DFT results

At the rVV10 level, NiO (Fm-3m) (remark: not the ground state) shows a cell volume per atom of 10 Å³ per atom. In the lab, it shows a volume of 9.12 Å³/atom (diffraction).
At the LDA level, B8 AlAs shows a cell volume per atom of 18 Å³ per atom. In experiments on AlAs (F-43m), the volume is 22.67 Å³/atom (diffraction).
According to mBEEF, TiIrCu4 (F-43m) has a cell volume per atom of 12 Å³ per atom.
At the rev-vdW-DF2 level, SnWS2Se2 (P-3m1) shows a cell volume per atom of 22 Å³ per atom.
According to PET-MAD-S 1.6 (machine-learned potential), In5AlGa2PAs7 (Pm) has a cell volume per atom of 26 Å³ per atom.
At the r2SCAN level, chalcopyrite CuGaS2 (I-42d) shows a cell volume per atom of 19 Å³ per atom. As measured, it has a volume of 18.72 Å³/atom (diffraction).
At the PET-OMat-S (machine-learned potential) level, Ta2GaC MAX phase (P63/mmc, #194) (at 4 GPa) shows a cell volume per atom of 14 Å³ per atom.
At the MS1 level, MnFe8Ni3 (Pmmm) shows a cell volume per atom of 12 Å³ per atom.
According to SevenNet-l3i5 (machine-learned potential), Rb3CoH6 (Fm-3m, #225) has a cell volume per atom of 16 Å³ per atom.
According to PBEsol, HfZrS3 (C2/m) has a cell volume per atom of 19 Å³ per atom.
According to r2SCAN, CuAlSTe (C2, #5) has a cell volume per atom of 23 Å³ per atom.
At the r2SCAN level, Al7P6Sb (Cm, #8) (at 0.5 GPa) shows a cell volume per atom of 21 Å³ per atom.